Cd3TeS2 in No. 36, uniaxial strain ε = +2.4% along [100] by DFT (PBEsol) → strain energy per atom 2.071 meV atom⁻¹, tension-positive uniaxial stress 1.063 GPa
MnPtGe in P63/mmc by DFT-LDA → density of states within about 0.2 eV of the Fermi energy 0.703 states/eV per atom, DOS spin polarization near E_F -23.19 %, maximum local spin moment 3.380 μB
Sc3GaN4 in No. 65 by DFT (PBE) → bulk modulus 195 GPa
GeBi2Sb2Te7 in No. 164 by rev-vdW-DF2 → mean atomic volume 32.5 Å³/atom
Ta3Te2 in No. 39 by DFT (PBE) → mean atomic volume 27.0 Å³/atom
hexagonal boron nitride by LDA (VWN) → calculated E_g 3.37 eV; vs measured: band gap = 6.0 eV (hexagonal)
Ti2WZrN4 in No. 164 by DFT (PBEsol) → density of states within about 0.2 eV of the Fermi energy 0.543 states/eV per atom
GaIn2AsSb2 in No. 31, uniaxial strain ε = -1.2% along [100] by DFT-LDA → strain energy per atom 0.987 meV atom⁻¹, tension-positive uniaxial stress -0.903 GPa
GaYN2 in No. 156, (0001) biaxial strain, ε = -2.4% by hybrid DFT (HSE06) (remark: doubtful: it includes the strain energy of another functional's geometry) → strain energy per atom 11.85 meV atom⁻¹
Mo2GeSi3 in Amm2 by SevenNet-0 (machine-learned potential) → mean atomic volume 14.1 Å³/atom
AlGaInP3 in No. 156 by GW (G0W0 from LDA) → calculated lowest direct bandgap 1.861 eV
AlGaN2 in No. 156, (0001) biaxial strain, ε = +1.6% by DFT-LDA → calculated lowest direct bandgap 2.962 eV
BiAgO2 in No. 99, 6 GPa by hybrid DFT (HSE06) → calculated E_g 0.68 eV
Pb2Cs2I3Br3 in No. 25 by HSE06@PBE → calculated lowest direct bandgap 1.903 eV; vs measured: Pb2Cs2I3Br3 (alloy, Pnma): band gap = 2.17 eV (film, 295 K, optical absorption)
CsCl-type GaRu by DFT (PBEsol) → density of states within about 0.2 eV of the Fermi energy 0.941 states/eV per atom, mean Fermi velocity ⟨v_F⟩ 4.625 10⁵ m/s
potassium iodide in No. 221 by DFT (PBE) → VRH shear modulus G 5.26 GPa, Young's modulus (Voigt–Reuss–Hill average) 13.84 GPa, single-crystal elastic constant C11 31.23 GPa, single-crystal elastic constant C12 3.09 GPa, single-crystal elastic constant C44 2.33 GPa; vs measured: KI (Fm-3m): shear modulus = 6.21 GPa; KI (NaCl structure, Fm-3m): Young's modulus = 15.34 GPa (polycrystal, 298 K, Voigt-Reuss-Hill average of single-crystal constants, from single-crystal elastic constants)
TiSiC2 in R3m by hybrid DFT (HSE06) → calculated lowest direct bandgap 2.238 eV
alpha2-GaTi3, (0001) biaxial strain, ε = +0.75% by DFT (PBEsol) → strain energy per atom 1.406 meV atom⁻¹, average in-plane stress (tensile positive) 1.858 GPa
Ti4CaSrPb2O12 in No. 139 by SevenNet-0 (machine-learned potential) → ΔH_f -2.74 eV per atom
cubic barium metatitanate by WC → ΔH_f -3.39 eV per atom; vs measured: BaTiO3 (P4mm): formation enthalpy = -1659.8 kJ/mol (298 K)
stannite Cu2HgSiTe4 in I-42m by DFT-LDA → ΔH_f -0.05 eV per atom
cubic germanium(II) selenide by DFT-LDA → ΔH_f -0.22 eV per atom; vs measured: GeSe (Pnma): formation enthalpy = -50.3 kJ/mol, or -0.26066 eV/atom (298.15 K)
Cs4BiTaCl12 in R-3m by WC → mean atomic volume 29.8 Å³/atom
4H-carborundum in No. 186, (0001) biaxial strain, ε = +0.5% by GFN1-xTB (tight binding) → mean atomic volume 11.4 Å³/atom; vs measured: unstrained SiC (R3m): volume = 10.33 Å³/atom (diffraction)